First-principles data

formula	symmetry	case	method	remark	maximum zone-center phonon frequency (no LO-TO splitting) [cm⁻¹]	lab value
rhombohedral ordered CdS0.5Se0.5	R3m, #160	biaxial ε∥ = +1.5%, (0001) plane	Stillinger-Weber (force field)	without LO-TO splitting	356	-
B2 ZrZn	-	-	optB88-vdW	without LO-TO splitting	167	-
hexagonal AgAl	P-6m2, #187	+2.4% (0001) biaxial strain, out-of-plane dimension fixed	PET-MAD-S 1.6 (machine-learned potential)	without LO-TO splitting	219	-
trigonal BaSr2MgGe2O8	P-3m1, #164	-	SevenNet-0+D3(BJ) (machine-learned potential)	without LO-TO splitting	805	-
orthorhombic SnGeSi4	Imm2, #44	biaxial ε∥ = -1.5%, (001) plane	GFN1-xTB (tight binding)	without LO-TO splitting	471	-
cubic MgNi2In	Fm-3m, #225	keeping the MgAg2In lattice	PET-OMat-S (machine-learned potential)	without LO-TO splitting	162	-
tetragonal ordered Ge0.9Si0.1	I-4m2, #119	applied [100]–[001] shear of +1.5%	DFT (PBEsol)	without LO-TO splitting	388	-
orthorhombic CsCu2I3	Cmcm, #63	-	PET-OMat-S (machine-learned potential)	without LO-TO splitting	143	-
orthorhombic Au2GeP2	Cmcm, #63	keeping the Au2PbP2 lattice	MACE-MPA-0 (machine-learned potential)	without LO-TO splitting	444	-
tetragonal GeBi2Se2Te2	I-4m2, #119	-	PET-OMAD-S (machine-learned potential)	without LO-TO splitting	147	-
B20 cobalt monosilicide	P213, #198	biaxial ε∥ = +3.6%, (001) plane	DFT (PBEsol)	without LO-TO splitting	429	unstrained CoSi (P213): highest zone-centre phonon 420 cm⁻¹ (single crystal, infrared reflectivity)
orthorhombic AgLiS	Cmcm, #63	-	DFT (PBEsol)	without LO-TO splitting	409	-
tetragonal hafnium(IV) selenide	I-42d, #122	-	DFT (PBE)	without LO-TO splitting	237	-
trigonal tellurium	-	biaxial ε∥ = +1%, (0001) plane	PBE+D3(BJ)	without LO-TO splitting	127	unstrained Te (P3221): highest zone-centre phonon 141 cm⁻¹ (Raman at room temperature)
marcasite-type RuAs2	Pnnm	+1.5% uniaxial strain along [010], other dimensions held	SevenNet-0 (machine-learned potential)	without LO-TO splitting	220	-
AlH3	R-3c	-2.4% biaxial strain in the (0001) plane, other dimensions held	DFT (PBEsol)	without LO-TO splitting	1942	-
cubic titanium monocarbide	Fm-3m, #225	keeping the HfC lattice	DFT (PBEsol)	without LO-TO splitting	329	-
rhombohedral TiMoCN	R3m, #160	-	MACE-MPA-0 (machine-learned potential)	without LO-TO splitting	543	-
orthorhombic ordered Sc0.5Al0.5YN2	Cmmm, #65	-	PET-OMAD-S (machine-learned potential)	without LO-TO splitting	676	-
SbRb3	Fm-3m	on the lattice of SbK3	DFT (PBE)	without LO-TO splitting	94	-
zincblende Si0.5Ge0.5	-	uniaxial strain ∥ [111]: -1%	DFT-LDA	without LO-TO splitting	422	Si0.5Ge0.5 (diamond-type random alloy, Fd-3m): highest zone-centre phonon 490 cm⁻¹ (film, 300 K, Raman scattering)
rocksalt silver monofluoride	Fm-3m, #225	uniaxial strain ∥ [001]: -1.2%	optB88-vdW	doubtful; without LO-TO splitting	190	unstrained AgF (NaCl structure, Fm-3m): zone-centre TO phonon 5.1 THz
tin(IV) selenide	-	atomically thin sheet	r2SCAN meta-GGA	without LO-TO splitting	262	-
CoNiAl2	P4/mmm	at 8 GPa	DFT-LDA	without LO-TO splitting	422	-
alpha-Ga2O3	R-3c	-1% biaxial strain in the (0001) plane	DFT (PBEsol)	without LO-TO splitting	683	Ga2O3 (corundum, R-3c): highest zone-centre phonon 686.7 cm⁻¹ (film, Raman scattering)
tetragonal Pb2TiSnO6	I4mm, #107	-	DFT (PBEsol)	without LO-TO splitting	780	-
rutile SnO2	P42/mnm	+1.6% biaxial strain in the (001) plane	MACE-MPA-0 (machine-learned potential)	without LO-TO splitting	681	unstrained SnO2 (rutile, P42/mnm): highest zone-centre phonon 776 cm⁻¹ (single crystal, B2g, Raman)
tetragonal LiBiGe2O6	P4/mmm, #123	at 12 gigapascals	DFT (PBE)	without LO-TO splitting	920	-
trigonal B2CTe	P3m1, #156	-	DFT-LDA	without LO-TO splitting	930	-
W2Se3S	-	sheet	DFT (PBEsol)	without LO-TO splitting	395	-
rutile titania	P42/mnm, #136	biaxial ε∥ = -1%, (001) plane	revPBE	without LO-TO splitting	773	unstrained TiO2 (rutile, P42/mnm): highest zone-centre phonon 826 cm⁻¹ (Raman-active B2g mode)
tetragonal GaH2F	P4/mmm, #123	-	AM05	without LO-TO splitting	1714	-